Compound & Space group & System & Theory & Remark & Result & lab value \\
\hline
Y3Sc5N8 & C2/m & - & r2SCAN meta-GGA & - & unit-cell edge length a 21.56 Å; unit-cell edge length b 3.289 Å; c-axis length 5.710 Å & - \\
Zr$_3$Ti$_3$NiSb$_2$ & P31m, no. 157 & vanadium-on-Ti substitution, site fraction 1/9 & r2SCAN meta-GGA & - & unit-cell edge length a 7.370 Å; c-axis length 3.691 Å; average nearest-neighbor distance at the 2-coordinate dopant site 2.489 Å; change in cell volume per atom -0.674 % & - \\
La6Ir2CoAu & R3 & Mn substituting for Ir (next to 1 Co and 6 La), 1 in 6 & r2SCAN meta-GGA & - & unit-cell edge length a 7.236 Å; c-axis length 20.13 Å; average nearest-neighbor distance at the 7-coordinate dopant site 3.094 Å; change in cell volume per atom 0.217 % & - \\
magnesium metagermanate ilmenite & - & Ti$_\text{Ge}$ center, site fraction 1/8 & r2SCAN meta-GGA & - & unit-cell edge length a 4.961 Å; c-axis length 13.74 Å; average nearest-neighbor distance at the 6-coordinate dopant site 1.967 Å; change in cell volume per atom 0.724 % & - \\
Ta$_2$NbVN$_4$ & Pmm2, no. 25 & - & r2SCAN meta-GGA & - & unit-cell edge length a 2.905 Å; unit-cell edge length b 5.647 Å; c-axis length 5.018 Å & - \\
Cd7S3SeTe3 & Cm & Bi substituting for Te (site 1 of 3), 1 in 9 & r2SCAN meta-GGA & - & unit-cell edge length a 7.571 Å; unit-cell edge length b 4.371 Å; c-axis length 25.46 Å; average nearest-neighbor distance at the 4-coordinate dopant site 2.824 Å; change in cell volume per atom 0.214 % & - \\
NaHgPbSb & F-43m & Bi substituting for Pb, 6.25% Bi & r2SCAN meta-GGA & - & unit-cell edge length a 7.691 Å; average nearest-neighbor distance at the 8-coordinate dopant site 3.306 Å; change in cell volume per atom -0.194 % & - \\
Nb$_8$Mn & I4/mmm, no. 139 & - & r2SCAN meta-GGA & - & unit-cell edge length a 9.765 Å; c-axis length 3.239 Å; theoretical density 8.584 g cm⁻³; mean NN distance 2.757 Å; smallest interatomic separation 2.722 Å & - \\
ScTi$_2$Ru$_3$ & P4/mmm, no. 123 & - & r2SCAN meta-GGA & - & unit-cell edge length a 3.096 Å; c-axis length 9.400 Å & - \\
NbPt$_2$ & Immm, no. 71 & Bi$_\text{Nb}$ center, site fraction 1/9 & r2SCAN meta-GGA & - & unit-cell edge length a 2.822 Å; unit-cell edge length b 4.004 Å; c-axis length 8.556 Å; average nearest-neighbor distance at the 12-coordinate dopant site 2.895 Å; change in cell volume per atom 1.863 % & - \\
Ca$_2$LaCu & P4mm, no. 99 & - & DFT (PBEsol) & - & unit-cell edge length a 3.598 Å; c-axis length 9.423 Å & - \\
cubic BAs & F-43m & Co substituting for B, 1 in 27 & r2SCAN meta-GGA & - & unit-cell edge length a 4.807 Å; average nearest-neighbor distance at the 4-coordinate dopant site 2.216 Å; change in cell volume per atom 1.442 % & - \\
ScGe$_2$TaO$_8$ & I$\bar{4}$, no. 82 & Mo$_\text{Ta}$ center, site fraction 1/4 & HSE06 hybrid DFT & - & unit-cell edge length a 4.789 Å; c-axis length 10.35 Å; average nearest-neighbor distance at the 8-coordinate dopant site 2.090 Å; change in cell volume per atom -0.540 % & - \\
orthorhombic perovskite lanthanum vanadite & - & - & DFT (PBEsol) & not the ground state & unit-cell edge length a 5.496 Å; unit-cell edge length b 7.771 Å; c-axis length 5.489 Å & a = 5.558, b = 7.834, c = 5.549 Å (diffraction, on the paper's own axes) \\
KCuSi$_2$ & P4/mmm, no. 123 & - & HSE06 hybrid DFT & - & unit-cell edge length a 5.043 Å; c-axis length 6.543 Å; theoretical density 1.585 g cm⁻³; mean NN distance 2.520 Å; mean nearest-neighbor distance d$_{NN}$(Si) 2.064 Å & - \\
Sc$_5$Zn$_4$Al & P4/mmm, no. 123 & - & r2SCAN meta-GGA & - & unit-cell edge length a 3.333 Å; c-axis length 16.77 Å; theoretical density 4.576 g cm⁻³; mean NN distance 2.884 Å; smallest interatomic separation 2.875 Å & - \\
MoRu3Al2 & P4/mmm & Zn substituting for Al, 1 in 8 & r2SCAN meta-GGA & - & unit-cell edge length a 3.008 Å; c-axis length 9.132 Å; average nearest-neighbor distance at the 14-coordinate dopant site 2.780 Å; change in cell volume per atom 0.160 % & - \\
Ti2TeSe6 & - & sheet & r2SCAN meta-GGA & - & unit-cell edge length a 3.695 Å; unit-cell edge length b 19.52 Å; height difference Δz between the highest and lowest atoms 3.137 Å & - \\
Li$_4$Mg$_2$SiGe & Cmm2, no. 35 & - & r2SCAN meta-GGA & - & unit-cell edge length a 9.006 Å; unit-cell edge length b 9.008 Å; c-axis length 6.369 Å & - \\
La$_3$PSe$_2$ & Immm, no. 71 & - & r2SCAN meta-GGA & - & unit-cell edge length a 4.292 Å; unit-cell edge length b 6.083 Å; c-axis length 12.99 Å & - \\
CsNaMg2Bi2 & P4mm & - & DFT (PBEsol) & - & unit-cell edge length a 4.791 Å; c-axis length 9.202 Å; theoretical density 4.895 g cm⁻³; mean NN distance 3.181 Å; mean Cs–neighbor distance (9 nearest neighbors) 3.988 Å & - \\
CrNi8 & I4/mmm & Zn substituting for Ni (next to 1 Cr and 11 Ni), 1 in 24 & DFT (PBEsol) & - & unit-cell edge length a 7.376 Å; c-axis length 3.461 Å; average nearest-neighbor distance at the 12-coordinate dopant site 2.481 Å; change in cell volume per atom 0.778 % & - \\
CdZn$_6$S$_7$ & C2, no. 5 & Sb$_\text{Zn}$ center (site 3 of 3), site fraction 1/12 & r2SCAN meta-GGA & - & unit-cell edge length a 12.22 Å; unit-cell edge length b 5.534 Å; c-axis length 8.784 Å; change in cell volume per atom 3.325 % & - \\
Pd6AuIn8 & R-3 & - & r2SCAN meta-GGA & - & unit-cell edge length a 7.884 Å; c-axis length 16.56 Å & - \\
PdZn5 & Cmmm & - & r2SCAN meta-GGA & - & unit-cell edge length a 3.834 Å; unit-cell edge length b 11.60 Å; c-axis length 3.745 Å; theoretical density 8.637 g cm⁻³; mean NN distance 2.680 Å; smallest interatomic separation 2.680 Å & - \\
MgSc$_2$Si$_2$ & P4/mbm, no. 127 & Y$_\text{Sc}$ center, site fraction 1/12 & r2SCAN meta-GGA & - & unit-cell edge length a 6.915 Å; c-axis length 3.954 Å; average nearest-neighbor distance at the 6-coordinate dopant site 2.910 Å; change in cell volume per atom 1.447 % & - \\
Ti$_2$WMoSe$_8$ & Imm2, no. 44 & Cl$_\text{Se}$ center (site 3 of 4), site fraction 1/16 & r2SCAN+D3(BJ) & - & unit-cell edge length a 3.370 Å; unit-cell edge length b 25.75 Å; c-axis length 5.837 Å; average nearest-neighbor distance at the 3-coordinate dopant site 2.523 Å; change in cell volume per atom -0.577 % & - \\
Cd$_2$HgTe$_3$ & P3m1, no. 156 & - & r2SCAN meta-GGA & - & unit-cell edge length a 4.642 Å; c-axis length 22.72 Å & - \\
CdZn$_2$S$_2$Te & P3m1, no. 156 & - & r2SCAN meta-GGA & - & unit-cell edge length a 4.103 Å; c-axis length 10.06 Å & - \\
In$_4$Ga$_{12}$AsSe$_{15}$ & P1, no. 1 & - & r2SCAN+D3(BJ) & - & unit-cell edge length a 7.670 Å; unit-cell edge length b 7.686 Å; c-axis length 16.35 Å & - \\
Cd$_2$Zn$_5$S$_5$Te$_2$ & R3m, no. 160 & As$_\text{S}$ center (site 1 of 5), site fraction 1/15 & r2SCAN meta-GGA & - & unit-cell edge length a 4.047 Å; c-axis length 70.38 Å; average nearest-neighbor distance at the 4-coordinate dopant site 2.409 Å; change in cell volume per atom 0.263 % & - \\
Li2TeF6 & P-31m & - & DFT (PBEsol) & - & unit-cell edge length a 5.057 Å; c-axis length 4.702 Å; theoretical density 4.074 g cm⁻³; mean NN distance 2.030 Å; smallest interatomic separation 2.023 Å & - \\